DFT results

(001) tetragonal ZrVGe surface (#139), 7.2 Å thick film by hybrid DFT (HSE06) -> D(E) averaged from about 0.2 eV below to about 0.2 eV above EF 0.645 states/eV per atom
trigonal Mg₃Y₃CuZnGa (#143) by hybrid DFT (HSE06) -> D(E) averaged from about 0.4 eV below to about 0.4 eV above EF 0.574 states/eV per atom
Sc₂BiSbTe₆, P_Te center (site 1 of 6) in a sheet, site fraction 1/12 by DFT (PBEsol) -> maximum local spin moment 0.175 μ_B
Fe₂CoPt₃, (010)-oriented film, film thickness ca. 11 Å, Miller indices {110} in the underlying tetragonal lattice, Ru substitution at the outermost Fe positions by hybrid DFT (HSE06) -> calculated Eg 0.00 eV
tetragonal CrIrPt₂ (#123), Ga_Pt center, site fraction 1/16 by GAM -> D(E) averaged from about 0.4 eV below to about 0.4 eV above EF 1.066 states/eV per atom, spin polarisation in the vicinity of the Fermi level 50.85 %, M_tot per cell 19.79 μ_B, maximum local spin moment 2.852 μ_B
rhombohedral La₆Rh₂CoAu (#146), Pt_Rh center (next to 1 Au and 6 La), site fraction 1/8 by hybrid DFT (HSE06) -> substitution energy E_sub -0.60 eV
Ta5W2 (R-3m), (0001) surface, 13.0 Å film by DFT (r2SCAN) -> surface energy 3.43 J m⁻²
YAg5Al7 (C2), neutral Al vacancy (next to 4 Ag and 6 Al), 26-atom cell by DFT (r2SCAN) -> D(E) averaged from about 0.4 eV below to about 0.4 eV above EF 0.261 states/eV per atom
hexagonal W₂Cr₂CN₃ (#187), Si_C center, site fraction 1/4 by DFT (r2SCAN) -> length of lattice vector a 2.825 angstrom, c lattice constant 11.02 angstrom, mean dopant-site bond length (CN = 6) 2.244 angstrom, per-atom volume change ΔV/V0 3.323 %
Ba2Ag4Zn3Ga (C222), Pt substituting for Ag (site 1 of 3), 1 in 12 by DFT (r2SCAN) -> substitution energy E_sub -1.19 eV
monoclinic V₈Cr₃W (#12) by DFT (r2SCAN) -> calculated Eg 0.00 eV
MgSeO3 (Pnma), (100) surface, 5.9 Å film by hybrid DFT (HSE06) -> calculated Eg 4.96 eV
triclinic Pb₇S₂Se₃Te₂ (#2), Bi_Se center (site 1 of 2), site fraction 1/6 by DFT (LDA) -> substitution energy E_sub 1.75 eV
tetragonal ordered Al₀.₂₅In₀.₅Ga₀.₂₅As (#111) by GW (G0W0@PBE) -> calculated Eg 0.88 eV
triclinic WSnS₂Te₂ (#1) by DFT (r2SCAN) -> D(E) averaged from about 0.4 eV below to about 0.4 eV above EF 0.288 states/eV per atom
Gd2SiO5 (P21/c), Sb substituting for Si, 1 in 4 by hybrid DFT (HSE06) (remark: doubtful) -> calculated largest spacing between adjacent energy levels near the Fermi level 2.350 eV; vs observed: undoped Gd2SiO5 (P21/c): band gap = 5.95 eV